| crystal | space group | case | functional | result | observed |
|---|---|---|---|---|---|
| Nb4V2C3N3 | P3m1 | +1% biaxial strain in the (11-20) plane | PBEsol | length of lattice vector a 3.082 Å; unit-cell parameter c 15.05 Å; D_calc 7.465 g/cm3; average nearest-neighbor distance 2.138 Å; shortest C–neighbor distance in the first coordination shell 2.044 Å; longest C–X distance (X = first-shell neighbor) 2.244 Å | - |
| Cd3ZnTe2Se2 | Amm2 | -2.4% uniaxial strain along [001] | r2SCAN | length of lattice vector a 4.438 Å; b-axis lattice constant 8.950 Å; unit-cell parameter c 12.15 Å; D_calc 5.614 g/cm3; average nearest-neighbor distance 2.627 Å; shortest Cd–neighbor distance in the first coordination shell 2.644 Å | - |
| SnSiO4 | P-421m | - | PBE | length of lattice vector a 4.525 Å; unit-cell parameter c 5.975 Å; D_calc 5.722 g/cm3; average nearest-neighbor distance 1.847 Å; shortest Si–neighbor distance in the first coordination shell 1.807 Å; longest Si–X distance (X = first-shell neighbor) 1.906 Å | - |
| NiAg11Sn3Sb | Pm | -1% biaxial strain in the (100) plane | r2SCAN | length of lattice vector a 5.233 Å; b-axis lattice constant 4.699 Å; unit-cell parameter c 11.96 Å; D_calc 9.732 g/cm3; average nearest-neighbor distance 2.837 Å; shortest Sb–neighbor distance in the first coordination shell 2.624 Å | - |
| Sr2PdO3 | Immm | - | r2SCAN | length of lattice vector a 3.540 Å; b-axis lattice constant 4.005 Å; unit-cell parameter c 12.82 Å; D_calc 6.022 g/cm3; average nearest-neighbor distance 2.176 Å; shortest O–neighbor distance in the first coordination shell 2.002 Å | a = 3.544, b = 3.97, c = 12.84 Å (diffraction, on the paper's own axes), density = 6.06 g/cm³ (X-ray density, X-ray powder diffraction) |
| ZrMo3Te8 | Pm | at 0.5 GPa | rVV10 | length of lattice vector a 6.635 Å; b-axis lattice constant 3.573 Å; unit-cell parameter c 13.66 Å; D_calc 7.195 g/cm3; average nearest-neighbor distance 2.800 Å; shortest Mo–neighbor distance in the first coordination shell 2.739 Å | - |
| WRe | Cmmm | -1% biaxial strain in the (100) plane | PBEsol | length of lattice vector a 3.151 Å; b-axis lattice constant 4.391 Å; unit-cell parameter c 4.351 Å; D_calc 20.41 g/cm3; average nearest-neighbor distance 2.686 Å; shortest W–neighbor distance in the first coordination shell 2.686 Å | - |
| alpha-SnSe | Pnma | - | rev-vdW-DF2 | length of lattice vector a 11.69 Å; b-axis lattice constant 4.198 Å; unit-cell parameter c 4.462 Å; D_calc 5.996 g/cm3; average nearest-neighbor distance 2.780 Å; shortest Se–neighbor distance in the first coordination shell 2.780 Å | a = 11.507, b = 4.155, c = 4.447 Å (orthorhombic GeSe-type, Pnma setting, powder diffraction, on the paper's own axes), density = 6.18 g/cm³ (theoretical (fully dense) density) |
| cubic SrTiO3 | Pm-3m | -0.8% uniaxial strain along [111] | PBEsol | length of lattice vector a 3.891 Å; D_calc 5.174 g/cm3; average nearest-neighbor distance 2.105 Å; shortest O–neighbor distance in the first coordination shell 1.945 Å; longest O–X distance (X = first-shell neighbor) 1.945 Å; mean lateral strain ε_lat 0.200 % | unstrained SrTiO3 (cubic perovskite, Pm-3m): a = 3.897 Å; unstrained SrTiO3 (cubic, Pm-3m): density = 5.1 g/cm³ (298 K) |
| TaWS2Se2 | P3m1 | -1.5% biaxial strain in the (0001) plane | PBE+D3(BJ) | length of lattice vector a 3.239 Å; unit-cell parameter c 12.39 Å; D_calc 8.656 g/cm3; average nearest-neighbor distance 2.470 Å; shortest S–neighbor distance in the first coordination shell 2.415 Å; longest S–X distance (X = first-shell neighbor) 2.442 Å | - |
| NiTlFeO4 | Pnma | - | PBE+U | length of lattice vector a 9.784 Å; b-axis lattice constant 6.228 Å; unit-cell parameter c 5.403 Å | - |
| WMoTe4 | P-6m2 | - | rev-vdW-DF2 | length of lattice vector a 3.535 Å; unit-cell parameter c 14.09 Å; D_calc 8.609 g/cm3; average nearest-neighbor distance 2.734 Å | - |